| Crystal | Symmetry | Case | expt. | Theory | Result |
|---|---|---|---|---|---|
| wurtzite GaP | P63mc | +3.6% shear strain between [0001] and [11-20] | - | revPBE | strain energy per atom 3.546 meV per atom; shear stress τ 1.480 GPa |
| hexagonal MoWSe4 | P-6m2 | - | - | rVV10 | volume per atom 21.4 Å³ per atom |
| rhombohedral ZnSe (zinc monoselenide) | R3m | - | ZnSe (F-43m): electron mass 0.17 m_e | DFT-r2SCAN | electron band mass 0.13 m0 |
| cubic titanium disulphide | Fd-3m | +0.75% (001) biaxial strain | unstrained TiS2 (C2/m): volume 39.12 Å³/atom (diffraction) | GFN1-xTB (tight binding) | volume per atom 18.9 Å³ per atom |
| tetragonal CoCu5 | P4/mmm | - | - | DFT-PBE | D(E) averaged from about 0.2 eV below to about 0.2 eV above EF 0.576 states/eV per atom; spin polarization near the Fermi level -47.93 %; largest local magnetic moment (spin contribution) 1.653 Bohr magnetons |
| trigonal WMoS3Se | P3m1 | - | - | DFT-HSE06 | calculated Eg 1.21 eV |
| orthorhombic MgHgZnTe3 | C2221 | - | - | DFT-PBE | hole effective mass mh* harmonically averaged over directions 0.231 m0 |
| Ga4Se3S | - | atomically thin sheet | - | SCAN | electron band mass 0.25 m0 |
| Cu3In | P-3m1 | at 4 GPa | - | DFT (LDA) | volume per atom 13.4 Å³ per atom |
| GeSi5N8 | I-4 | - | - | RPBE | calculated Eg 3.80 eV |
| ZnMn2Se4 | Fd-3m | +2.4% biaxial strain in the (001) plane | - | DFT-PBE | volume per atom 22.1 Å³ per atom |
| tetragonal ScMn5Sn2C2 | I4/mmm | -1.5% (110) biaxial strain | - | DFT-PBE | spin polarization near the Fermi level -30.76 %; largest local magnetic moment (spin contribution) 2.796 Bohr magnetons; strain energy per atom 2.600 meV per atom; average in-plane stress (tensile positive) -2.306 GPa |